CdI2-type GeI2 [P-3m1], -0.75% biaxial strain in the (0001) plane; r2SCAN+rVV10; average volume per atom: 35.2 Å3/atom [lab value: unstrained GeI2 (P-6m2): volume 32.94 Å³/atom (diffraction)]
rhombohedral Bi2S2Se [R-3m]; HSE06+D3(BJ); bulk modulus B0: 43 GPa
HfTiCo2W2 [Imm2]; DFT (PBEsol); lowest optical phonon frequency at Γ (imaginary shown as negative): 62.49 cm⁻¹
ZrTiSe4 [P2/m], -3% uniaxial strain along [010]; mBEEF; calculated energy band gap: 0.00 eV
L12 SnNi3 [Pm-3m]; PBEsol+DMFT; largest screened d-shell local moment in the paramagnetic phase: 0.086 μB; largest instantaneous d-shell magnetic moment: 0.985 μB; quasiparticle mass enhancement factor m*/mb: 1.591
tetragonal Co2CdP2 [I4/mmm]; r2SCAN+SOC; DOS within ~0.2 eV of EF: 0.603 states/eV per atom
monoclinic SnO2 (tin dioxide) [Cc]; SevenNet-l3i5 (machine-learned potential); formation energy from the elements: -1.29 eV atom⁻¹ [lab value: SnO2 (rutile, P42/mnm): formation enthalpy -138.8 kcal/mol]
rhombohedral In2AlRbCl6 [R3]; DFT (PBEsol); average volume per atom: 29.7 Å3/atom